Computed values

We ran GGA-PBEsol on V_P× (next to 6 Ti) in Ti₃ZrSb₂P₂ (space group No. 156) (supercell of 32 atoms) and found that its DOS within ~0.4 eV of EF is 0.555 states/eV per atom.

When Rh substituting for Co in CoPt3 (space group Pm-3m) (1 in 8) is calculated with r2SCAN+rVV10, the DOS within ~0.4 eV of EF is 0.864 states/eV per atom, the degree of spin polarisation around EF is -15.40 % and the largest atomic spin magnetic moment is 2.292 Bohr magnetons.

When Fe₅Ni₃ (space group No. 65) is calculated with r²SCAN (remark: doubtful: it relaxed to a cell whose proportions differ from the given one's by over 8%), the mean atomic volume is 11.4 Å³/atom.

When ThCaBr₆ (space group No. 51) is calculated with r2SCAN+D3(BJ), the a-axis length is 9.089 Å, the b is 4.204 Å and the lattice constant c is 12.24 Å.

We ran r²SCAN on the (100) surface of Np (space group P4/nmm) (6.8 Å film) and found that its work function Φ is 3.51 eV.

We ran SevenNet-l3i5 (machine-learned potential) on Mn2CoAl (space group P4mm) (remark: without LO-TO splitting) and found that its highest-frequency Γ mode without LO–TO splitting is 349 cm-1.

Experimentally, InNi3 (P63/mmc) has a formation enthalpy of -47.1 kJ/mol (at 298 K). When D019 InNi₃ is calculated with GGA-PBEsol, the heat of formation is -0.10 eV atom⁻¹.

When MgAlGaTe4 (space group C2) is calculated with r²SCAN, the electron effective mass is 0.47 m_0.

We ran N12-SX on the AgCaSr (110) surface (space group No. 107) (10.7-Å-thick slab) (remark: doubtful: it includes the strain energy of another functional's geometry) and found that its γ_surf is 0.54 J/m².

We ran GGA-PBEsol on ordered Pt₃Ge₁.₅Si₀.₅ (space group No. 38) (remark: without LO-TO splitting) and found that its highest-frequency Γ mode without LO–TO splitting is 347 cm-1.

When Be_Ge in Hf₃Ge₂ (space group No. 127) (substituted fraction x = 1/12) is calculated with r²SCAN, the a-axis length is 7.106 Å, the lattice constant c is 3.679 Å, the mean distance between the dopant and its 9 nearest neighbours is 2.721 Å and the relative variation of the volume per atom is -0.947 %.

We ran HSE on Fe_Cu in HgCu₂SiS₄ (space group No. 31) (substituted fraction x = 1/8) (remark: doubtful: it includes the strain energy of another functional's geometry) and found that its substitution energy E_sub is 0.45 eV.

We ran HSE on Y_Sr in RhSrAs (space group No. 194) (substituted fraction x = 1/8) and found that its DOS within ~0.4 eV of EF is 0.600 states/eV per atom.

We ran WC on the (110) surface of Mg8Pt2Ni (space group C2/m) (12.8 Å film) (remark: doubtful: it includes the strain energy of another functional's geometry) and found that its γ_surf is 1.21 J/m².

We ran r2SCAN+rVV10 on Cr substituting for Mg (site 1 of 2) in Mg3V2O8 (space group Cmce) (1 in 6) and found that its substitution energy E_sub is 2.15 eV.

We ran GGA-PBEsol on Mg₂SrP₂O₈ (space group No. 147) and found that its theoretical Eg (direct) is 4.874 eV.

When CaO₃ (space group No. 41) is calculated with HSE, the mean atomic volume is 12.3 Å³/atom.

We ran r2SCAN+SOC on Ag₃Zr₄ (space group No. 139) and found that its theoretical energy gap is 0.00 eV.

We ran r²SCAN on the HgAg₂GeS₂Te₂ (110) surface (space group No. 42) (12.0-Å-thick slab) and found that its γ_surf is 0.22 J/m².

We ran r2SCAN+rVV10 on K3MoO3F3 (space group R3) and found that its heat of formation is -2.70 eV atom⁻¹.

When Fe_W (next to 4 V and 4 W) in W₂VNb (space group No. 216) (12.5% Fe doping) is calculated with r2SCAN+rVV10, the DOS within ~0.4 eV of EF is 0.677 states/eV per atom.

When PtTaZrGe₂ (space group No. 8) is calculated with vdW-DF3-opt2, the mean atomic volume is 17.1 Å³/atom.

We ran PET-OMat-S (machine-learned potential) on a neutral Pd-on-Ni antisite in a sheet of TaPdNiTe3 (36-atom cell, from the pure elements) and found that its ΔEf is 0.10 eV.

When the AuNiPdTi (100) surface (space group No. 119) (5.8-Å-thick slab) is calculated with HSE, the DOS within ~0.2 eV of EF is 0.580 states/eV per atom.